DFT results

Crystal & Symmetry & Case & experimental value & Method & Calculated band gap [eV] \\
\hline
orthorhombic MnTe (manganese telluride) & Cmc2_1 & +2.4% uniaxial strain along [100], other dimensions held & MnTe (P63/mmc): band gap = 1.3 eV (roughly, an indirect gap, at liquid-helium temperature, on a bulk sample) & hybrid DFT (HSE06) & 3.02 \\
monoclinic Cu1 Ge2 Sb3 & Cm & - & - & SOGGA & 0.00 \\
rhombohedral magnesium zinc oxide (Mg3ZnO4) & R-3m & - & - & hybrid DFT (HSE06) & 5.14 \\
orthorhombic Al5 As1 Sb4 & Imm2 & - & - & DFT-LDA & 0.88 \\
hexagonal intermetallic Sc3In & P6_3/mmc & on the lattice of Ti3In & - & HSE12s & 0.00 \\
cubic calcium aluminum oxide (Ca3AlO) & Pm-3m & -0.5% uniaxial strain along [110] & - & HSE03 & 0.00 \\
MgHgS2 & R-3m & - & - & GW (G0W0 from r2SCAN) & 3.16 \\
trigonal S3 Te1 V2 & P3m1 & on the lattice of Ge2S3Te & - & rSCAN & 0.00 \\
fcc erbium dihydride & - & +2% biaxial strain in the (110) plane, other dimensions held & - & DFT (PBEsol) & 0.00 \\
tetragonal intermetallic Ba4MgSn & P4/mmm & - & - & hybrid DFT (HSE06) & 0.00 \\
cubic intermetallic Nb2MnRu & Fm-3m & - & - & revTPSS & 0.00 \\
hexagonal CsMgI3 (cesium magnesium iodide) & P6_3/mmc & - & band gap = 4.8 eV (CsNiCl3 type, approximate value) & hybrid DFT (HSE06) & 4.17 \\